Computed values

tetragonal Ti$_{2}$PdIn (I4/mmm, #139); DFT (PBEsol); volume per atom 16.6 A^3/atom
trigonal SrCaNd$_{2}$Co$_{4}$ (P3m1, #156); DFT (r2SCAN); volume per atom 26.0 A^3/atom
InTaF3 (R-3); DFT (r2SCAN); volume per atom 17.3 A^3/atom
monoclinic Ir$_{2}$Si$_{3}$ (C2/m, #12); DFT (r2SCAN); volume per atom 15.0 A^3/atom
cubic Sr$_{3}$YFe$_{4}$Sn$_{12}$ (Pm$\bar{3}$n, #223); DFT (r2SCAN); volume per atom 23.9 A^3/atom
orthorhombic YPdRuO$_{5}$ (Pbam, #55); DFT (r2SCAN); volume per atom 11.9 A^3/atom
trigonal ZnPtS$_{2}$ (P$\bar{3}$m1, #164); r2SCAN+rVV10; volume per atom 19.3 A^3/atom
rhombohedral Zn$_{3}$InGaN$_{4}$ (R3m, #160); DFT (r2SCAN); volume per atom 13.3 A^3/atom
orthorhombic MoSi$_{2}$O$_{7}$ (I2$_{1}$2$_{1}$2$_{1}$, #24); r2SCAN+rVV10; volume per atom 13.8 A^3/atom
orthorhombic LaPO$_{4}$ (Cmcm, #63), treated as non-magnetic; r2SCAN+rVV10; volume per atom 13.8 A^3/atom [experimental value: LaPO4 (P21/c): volume = 12.66 Å³/atom (diffraction)]
orthorhombic Ti$_{3}$Ru$_{2}$Ir$_{3}$Si$_{2}$O$_{20}$ (Cmmm, #65); r2SCAN+U; volume per atom 9.9 A^3/atom
CoSe2 (Pnma); DFT (r2SCAN); volume per atom 17.4 A^3/atom [experimental value: CoSe2 (Pa-3): volume = 16.76 Å³/atom (diffraction)]